Computed values

| Formula | Space group | Case | Method | Remark | Result | expt. |
|---|---|---|---|---|---|---|
| fcc Ru | - | under biaxial strain of +0.5% in the (111) plane | rSCAN | - | density of states within about 0.2 eV of the Fermi energy 1.056 states/eV per atom; ⟨vF⟩ 7.016 10⁵ m/s; elastic strain energy 1.444 meV per atom; average in-plane stress (tensile positive) 3.532 GPa | - |
| Au2MnCa | Fm-3m, #225 | - | r²SCAN | - | density of states within about 0.2 eV of the Fermi energy 0.501 states/eV per atom; ⟨vF⟩ 7.658 10⁵ m/s; electron spin polarization in an energy window around EF -31.68 %; highest spin moment of any atom 4.344 μ_B | - |
| Ta5W2 | C2/m | -0.5% biaxial strain in the (001) plane | GGA-PBEsol | - | density of states within about 0.2 eV of the Fermi energy 0.908 states/eV per atom; elastic strain energy 0.874 meV per atom; average in-plane stress (tensile positive) -1.817 GPa | - |
| Ni3Fe3Cu | R3m, #160 | - | mBEEF | - | density of states within about 0.2 eV of the Fermi energy 0.763 states/eV per atom; electron spin polarization in an energy window around EF -63.79 %; highest spin moment of any atom 2.765 μ_B | - |
| RuNi3Si2 | P-6m2 | - | optB88-vdW | - | density of states within about 0.2 eV of the Fermi energy 0.588 states/eV per atom | - |
| Co2Cu4Al | C2/m | -3% biaxial strain in the (001) plane | GAM | - | density of states within about 0.2 eV of the Fermi energy 0.723 states/eV per atom; electron spin polarization in an energy window around EF -57.96 %; highest spin moment of any atom 1.402 μ_B | - |
| PtAl5 | P-3m1 | - | rev-vdW-DF2 | - | density of states within about 0.2 eV of the Fermi energy 0.390 states/eV per atom | - |
| Co5Pd4 | I4/mmm, #139 | ferromagnetic | LDA (VWN) | - | density of states within about 0.2 eV of the Fermi energy 0.957 states/eV per atom; electron spin polarization in an energy window around EF -69.05 %; highest spin moment of any atom 1.833 μ_B | - |
| SnSeTe | C2/m, #12 | under biaxial strain of -1% in the (100) plane | DFT-LDA | doubtful: the average over energy may be far from the value at the Fermi level itself, and can even change the other way | density of states within about 0.2 eV of the Fermi energy 0.396 states/eV per atom | - |
| γ′-AlNi3 | Pm-3m, #221 | - | HSE | - | density of states within about 0.2 eV of the Fermi energy 0.220 states/eV per atom; electron spin polarization in an energy window around EF 19.95 %; Voigt–Reuss–Hill shear modulus 86.12 GPa; Young's modulus E in the Hill approximation 223.1 GPa; elastic stiffness constant C11 240.4 GPa; elastic stiffness constant C12 152.1 GPa | shear modulus 77 GPa (γ', polycrystalline average), Young's modulus 203.1 GPa (cubic L12, ceramic, 300 K), C11 230 GPa (L1_2, extrapolated to 0 K), C12 148 GPa (L1_2, single crystal, 298 K) |
| ZrHfSbP | P-6m2, #187 | with the lattice vectors of HfZrAsP | HISS | - | density of states within about 0.2 eV of the Fermi energy 0.169 states/eV per atom | - |
| ZnPd3Y2Si4 | P-4m2, #115 | under biaxial strain of +2% in the (001) plane | r²SCAN | - | density of states within about 0.2 eV of the Fermi energy 0.281 states/eV per atom; elastic strain energy 5.121 meV per atom; average in-plane stress (tensile positive) 2.596 GPa | - |
| Ni7VGe2 | I4/mmm, #139 | - | GGA-PBEsol | - | density of states within about 0.2 eV of the Fermi energy 0.443 states/eV per atom | - |
| PdNi2Pt4Fe | Pm, #6 | with the lattice vectors of FeCo4Ni2Pd | AM05 | - | density of states within about 0.2 eV of the Fermi energy 1.147 states/eV per atom; electron spin polarization in an energy window around EF -18.53 %; highest spin moment of any atom 2.447 μ_B | - |
| fcc Ir | Fm-3m | - | MS2 | - | density of states within about 0.2 eV of the Fermi energy 0.873 states/eV per atom; ⟨vF⟩ 8.113 10⁵ m/s | - |
| Al4CuCo3 | P3m1, #156 | - | optB86b-vdW | - | density of states within about 0.2 eV of the Fermi energy 0.872 states/eV per atom; electron spin polarization in an energy window around EF -38.41 %; highest spin moment of any atom 1.358 μ_B | - |
| CuCa2O3 | Immm, #71 | at p = 15 GPa | r²SCAN | - | density of states within about 0.2 eV of the Fermi energy 0.108 states/eV per atom | - |
| RhPt5Ag4 | P4/mmm | - | SOGGA | - | density of states within about 0.2 eV of the Fermi energy 0.987 states/eV per atom | - |
| MnN2Se2 | P-3m1, #164 | - | DFT-LDA | - | density of states within about 0.2 eV of the Fermi energy 0.278 states/eV per atom; electron spin polarization in an energy window around EF -47.19 %; highest spin moment of any atom 2.644 μ_B; E_MCA (positive: easy axis, negative: easy plane) 0.018 meV per atom; MAE density (easy axis if positive) 0.140 MJ/m³; orbital moment of the most magnetic element 0.025 μ_B | - |
| L12 Pt3V | - | - | PBEsol+SOC | - | density of states within about 0.2 eV of the Fermi energy 1.058 states/eV per atom; highest spin moment of any atom 1.377 μ_B; magnitude of the largest atomic orbital magnetic moment 0.033 μ_B | Pt3V (phase not stated): ordered moment 1 μB (for V, 1.7 K, atomically ordered) |
| C15 Ru2Np | - | - | rVV10 | doubtful | density of states within about 0.2 eV of the Fermi energy 2.114 states/eV per atom; electron spin polarization in an energy window around EF 45.71 %; highest spin moment of any atom 3.274 μ_B | - |
| InHf2Te4 | P2/m, #10 | - | r²SCAN | - | density of states within about 0.2 eV of the Fermi energy 0.390 states/eV per atom; Voigt–Reuss–Hill shear modulus 17.02 GPa; Young's modulus E in the Hill approximation 42.05 GPa; Poisson's ratio (Voigt–Reuss–Hill average) 0.235; longitudinal acoustic velocity (polycrystalline average) 2.674 km s⁻¹; transverse elastic wave velocity in the polycrystal 1.573 km s⁻¹ | - |
| SnAg2Ca3 | P4/mmm, #123 | with the lattice vectors of Ca3Ag2Ga | WC | - | density of states within about 0.2 eV of the Fermi energy 0.509 states/eV per atom | - |
| AlSr3 | P4/mmm, #123 | - | vdW-DF3-opt2 | - | density of states within about 0.2 eV of the Fermi energy 1.042 states/eV per atom; ⟨vF⟩ 3.006 10⁵ m/s | - |
| Mg2Y3 | P4/mmm | at 3 GPa | revTPSS | - | density of states within about 0.2 eV of the Fermi energy 1.279 states/eV per atom | - |
| W2Co3Al3 | P4mm | - | revTPSS | - | density of states within about 0.2 eV of the Fermi energy 0.796 states/eV per atom | - |
| Hf3MgN | Pm-3m, #221 | - | GGA-PBEsol | - | density of states within about 0.2 eV of the Fermi energy 0.549 states/eV per atom; Voigt–Reuss–Hill shear modulus 72.52 GPa; Young's modulus E in the Hill approximation 187.2 GPa; elastic stiffness constant C11 252.4 GPa; elastic stiffness constant C12 97.00 GPa; elastic stiffness constant C44 69.25 GPa | - |
| Sn2AuCu4Ag | Pmm2, #25 | - | GGA-PBEsol | - | density of states within about 0.2 eV of the Fermi energy 0.262 states/eV per atom | - |
| OsAc2NaSe6 | Fm-3m, #225 | - | WC | - | density of states within about 0.2 eV of the Fermi energy 0.965 states/eV per atom | - |
| MnNi6Al | P4/mmm | - | GGA-PBEsol | - | density of states within about 0.2 eV of the Fermi energy 0.954 states/eV per atom; electron spin polarization in an energy window around EF -14.84 %; highest spin moment of any atom 3.025 μ_B | - |
| Al3PtRu2 | P4/mmm, #123 | - | SCAN | - | density of states within about 0.2 eV of the Fermi energy 0.443 states/eV per atom | - |
| RuLa3Mg | Pm-3m, #221 | - | HSE | - | density of states within about 0.2 eV of the Fermi energy 0.597 states/eV per atom | - |